Calculated properties

crystal; space group; system; experiment; method; remark; result
tetragonal CdHg2ZnTe4; P-4m2; -; -; PBEsol+D3; -; formation energy -0.21 eV/atom
monoclinic AgNCO; P21/m; -; -; LDA; -; theoretical band gap 2.91 eV
trigonal zinc monoxide; P3m1; -1.2% biaxial strain in the (0001) plane; unstrained ZnO (P63mc): volume 11.90 Å³/atom (298 K, diffraction); PET-OMat-S (machine-learned potential); -; volume 12.2 Å³/atom
rhombohedral CaFe2HfO6; R3; -; -; r²SCAN+rVV10; not the ground state; formation energy -2.61 eV/atom
hexagonal MgYAu2; P63/mmc; -; -; r2SCAN; -; "resistivity from phonons at 300 K (in the basal plane) 21.82 μΩ cm; resistivity from phonons at 300 K (along c) 26.52 μΩ cm; electron-phonon coupling constant λ 0.471; electrons' mean free path at 300 K 5.810 nm"
tetragonal RbLiHgTe2; I-4m2; -; -; optPBE-vdW; -; electron effective mass 0.10 m_e
β-trilithium antimonide; -; +1.2% shear strain between [110] and [001]; -; r2SCAN; -; lowest optical phonon at the zone centre (negative if imaginary) 158.2 cm⁻¹
CrCdInF6; P312; -; -; HSE06; -; magnetic moment 0.33 μB/atom